Calculated properties

At the mBEEF level, WTi<sub>2</sub>S<sub>4</sub>Se<sub>2</sub> (Cm) shows an average DOS within approximately ±0.2 eV of the Fermi level of 0.443 states/eV per atom.

According to LDA+U, NiSrF<sub>6</sub> (R-3) has a volume of 11.8 Å³ per atom. Experiment gives NiSrF6 (R-3m) a volume of 12.02 Å³/atom (diffraction).

At the r2SCAN level, CoTaSi (Cmcm) shows a transverse acoustic velocity v<sub>T</sub> in polycrystalline form of 3.660 km/s and a θ<sub>D</sub> from elastic constants of 513.1 K.

According to SOGGA, AgSbH6 (P4/mmm) (P4/mmm order with 33% unlike pairs) has an average DOS within approximately ±0.4 eV of the Fermi level of 0.146 states/eV per atom and a total energy with respect to the Fm-3m-ordered phase of 68.60 meV atom⁻¹.